In5Al3N8 (space group C2/m), C2/m order with 50% unlike pairs; DFT-PBEsol; volume 11.0 Å³ per atom
K3Cr2Co2O8 (space group Pmmn); PBE+U; volume 12.5 Å³ per atom
Cu-Au-Ga compound Cu<sub>2</sub>AuGa (space group Fm-3m, No. 225); PET-OMat-S (machine-learned potential); volume 14.3 Å³ per atom
silver indium antimonide (Ag<sub>3</sub>In<sub>3</sub>Sb<sub>2</sub>) (space group Pmm2, No. 25), at p = 4 GPa; DFT-PBE; volume 22.7 Å³ per atom
lead tin titanium oxide (Pb<sub>3</sub>Sn<sub>2</sub>TiO<sub>9</sub>) (space group Pm, No. 6), (001) in-plane biaxial strain of +1.6%; MACE-MPA-0 (machine-learned potential); volume 14.2 Å³ per atom
stannite-type Cu<sub>2</sub>CdSnTe<sub>4</sub>; CHGNet 0.3.0 (machine-learned potential); volume 31.2 Å³ per atom
sodium antimonide (NaSb) (space group P2<sub>1</sub>/c, No. 14), uniaxial strain ε = +3% along [100]; PET-OMat-S (machine-learned potential); volume 30.9 Å³ per atom [expt.: unstrained NaSb (P21/c): volume = 29.80 Å³/atom (diffraction)]
matlockite-type BaFCl (space group P4/nmm); DFT-r2SCAN; volume 23.3 Å³ per atom [expt.: volume = 23.25 Å³/atom (diffraction)]
InGa5PAs5 (space group Cm), -1.5% biaxial strain in the (010) plane; MACE-MPA-0+D3(BJ) (machine-learned potential); volume 23.0 Å³ per atom
potassium bismuth niobium oxide (K<sub>2</sub>BiNbO<sub>6</sub>) (space group Pmm2, No. 25); MACE-MPA-0 (machine-learned potential); volume 14.7 Å³ per atom
TiW2NbCo8 (space group P3m1); DFT-PBEsol; volume 11.8 Å³ per atom
platinum nickel germanide (PtNiGe<sub>2</sub>) (space group Pmn2<sub>1</sub>, No. 31), (001) in-plane biaxial strain of +1%; WC; volume 15.1 Å³ per atom
Hf<sub>2</sub>SSe<sub>3</sub> (space group P3m1, No. 156), (0001) in-plane biaxial strain of -0.5%; optB88-vdW; volume 24.6 Å³ per atom
Pt3Ga3BC (space group Amm2); DFT-PBE; volume 15.5 Å³ per atom
1T-platinum diselenide (space group P-3m1, No. 164); DFT (LDA); volume 19.8 Å³ per atom [expt.: volume = 20.18 Å³/atom (diffraction)]
strontium lanthanum tantalum oxide (Sr<sub>3</sub>LaTa<sub>3</sub>O<sub>12</sub>) (space group R3m, No. 160); DFT-PBEsol; volume 13.0 Å³ per atom
Ga8P3NAs4 (space group R3m); r2SCAN+D4; volume 20.0 Å³ per atom
Zn<sub>2</sub>PCl (space group P-4m2, No. 115); DFT (LDA); volume 23.1 Å³ per atom
Ni-Cu compound NiCu<sub>3</sub> (space group R-3m, No. 166); EAM (force field); volume 11.6 Å³ per atom
CsLiZnF4 (space group P4/mmm); r2SCAN+rVV10; volume 15.8 Å³ per atom
tungsten molybdenum carbide (WMo<sub>2</sub>C<sub>3</sub>) (space group P-6m2, No. 187); DFT-PBE; volume 10.5 Å³ per atom
zinc oxide (space group P6<sub>3</sub>mc, No. 186); DFT-PBE; volume 12.4 Å³ per atom
CaF2-type cobalt disilicide; DFT-r2SCAN; volume 12.6 Å³ per atom [expt.: volume = 12.87 Å³/atom (diffraction)]
La2O2Se (space group P-3m1); DFT-PBEsol; volume 20.5 Å³ per atom [expt.: volume = 20.44 Å³/atom (diffraction)]
Sc3AlN4 (space group R-3m); DFT-PBE; volume 10.7 Å³ per atom
La-Ag-Al-Sn compound La<sub>4</sub>AgAlSn<sub>2</sub> (space group C2/m, No. 12); DFT-PBEsol; volume 27.0 Å³ per atom
MgCdZn4S6 (space group R3m); DFT-PBEsol; volume 21.1 Å³ per atom
calcium zirconate (space group P3m1, No. 156), (0001) in-plane biaxial strain of +2%; rigid-ion Morse (force field); volume 13.0 Å³ per atom [expt.: unstrained CaZrO3 (Pm-3m): volume = 12.99 Å³/atom (diffraction)]
calcium zirconium nickel silicide (CaZrNi<sub>6</sub>Si<sub>4</sub>) (space group P6/mmm, No. 191); DFT-PBE; volume 13.7 Å³ per atom
SnGe<sub>4</sub>STe<sub>4</sub> (space group R3m, No. 160); rev-vdW-DF2; volume 27.1 Å³ per atom
cobalt nickel silicide (CoNi<sub>2</sub>Si<sub>6</sub>) (space group I4/mmm, No. 139); r2SCAN+rVV10; volume 12.6 Å³ per atom
niobium vanadium molybdenum sulfide (NbV<sub>2</sub>MoS<sub>6</sub>) (space group R3, No. 146); DFT-PBEsol; volume 16.1 Å³ per atom